Crystal, Space group, Method, Volume per atom [Å³/atom], observed
AgPS, #62, r2SCAN, 20.8, -
barium metasilicate, #14, r2SCAN, 15.4, -
spinel Ir2CuS4, -, r2SCAN, 17.1, "volume 17.05 Å³/atom (295 K, diffraction)"
Sc8OsPt2, C2/m, r2SCAN, 20.5, -
SnBa3N, #194, r2SCANh, 34.6, -
Co2CaO4, #62, r2SCAN, 9.3, -
Te2O3F2, P-1, r2SCAN+D4, 14.4, -
Rh3YAs2, #59, r2SCAN, 16.7, -
Ni2BaSi2, #63, r2SCAN, 19.7, volume 19.70 Å³/atom (diffraction)
HfGeTe4, #36, vdW-DF3-opt2, 29.1, "volume 29.03 Å³/atom (290 K, diffraction)"
HgCu2SiTe3Se, #8, r2SCAN, 26.6, -
SnS, Cmc21, r2SCAN+rVV10, 24.7, SnS (Pnma): volume 24.19 Å³/atom (diffraction)
Ba2YAs3, C2/m, r2SCAN, 32.6, -
Ca4TeS3, Pm-3m, HSE06, 25.6, -
GaCu2Ba, #166, r2SCAN, 22.5, -
cubic zirconium oxide sulfide, -, r2SCAN+rVV10, 15.5, volume 15.40 Å³/atom (diffraction)
Pd6Ag3Te, P2/m, r2SCAN, 16.3, -
ZrTi2Ge, Cmcm, r2SCAN, 18.1, -
In11S16, #115, r2SCAN, 24.0, -
Ni3NaO6, #12, r2SCAN, 11.5, -
Ga2SrTe4, #82, HSE06, 35.3, Ga2SrTe4 (Cccm): volume 32.54 Å³/atom (diffraction)
Cr4CdAgSe8, #216, r2SCAN, 22.2, -
Sb5O7I, Pnn2, HSE06, 20.8, Sb5O7I (P21/c): volume 19.20 Å³/atom (diffraction)
SnHgCu2Te3S, #8, r2SCAN+rVV10, 27.4, -